| Formula | Symmetry | System | experiment | Method | Remark | Result |
|---|---|---|---|---|---|---|
| Sc₂GaAlN₄(110) surface | P4/mmm | 8.7 Å film | - | SCAN | - | CBM depth below vacuum 3.13 eV |
| ordered CaSe₀.₅Te₀.₅(112̄0) surface | R3m | 9.5 Å film | - | rev-vdW-DF2 | - | CBM depth below vacuum 3.09 eV |
| PdCoIr2Si8 | Cmmm | - | - | DFT (PBE) | doubtful: it includes the strain energy of another functional's geometry | E_f -0.41 eV/atom |
| Mo2SeTe3 | P-6m2 | neutral Mo vacancy (site 1 of 3), 36-atom cell, from the pure elements | - | vdW-DF | doubtful: it includes the strain energy of another functional's geometry | ΔEf 2.48 eV |
| Ga4P3As | R-3m | Se substituting for As, 1 in 4 | - | PBE+D3 | - | substitution energy E_sub 0.26 eV |
| 6R-TaSe₂ | - | two-dimensional structure, 1 layer | - | MACE-MPA-0 (machine-learned potential) | doubtful: it includes the strain energy of another functional's geometry | E_f -0.79 eV/atom |
| AlB₃N₄ | - | two-dimensional structure | - | DFT (PBEsol) | doubtful: it includes the strain energy of another functional's geometry | ΔE_mix vs. isostructural 2D BN and 2D AlN 258.8 meV per atom |
| C38-type MnAlGe | - | - | volume 15.15 Å³/atom (diffraction) | DFT (PBEsol) | - | cell volume per atom 14.4 Å3/atom |
| LaNi₂Si(112̄0) surface | R3̄m | 4.0 Å film | - | DFT (PBE) | - | electron work function 3.65 eV |
| Sn2PbGeSi8 | Cm | - | - | DFT (r2SCAN) | doubtful: it includes the strain energy of another functional's geometry | energy relative to the composition-weighted average of Sn₃GeSi₈ and Pb₃GeSi₈ in their Cm forms 0.059 meV per atom |
| CdO | F-43m | (110) surface, 10.6 Å film | - | DFT (LDA) | - | mean nearest-neighbour (NN) spacing 2.126 Å; slab thickness between the outermost nuclei 8.933 Å; shortest interatomic distance d_min 2.059 Å |
| bcc Fe | Im-3m | (001) surface, 7.0 Å film | - | DFT (PBEsol) | - | mean nearest-neighbour (NN) spacing 2.403 Å; slab thickness between the outermost nuclei 5.561 Å; shortest interatomic distance d_min 2.397 Å |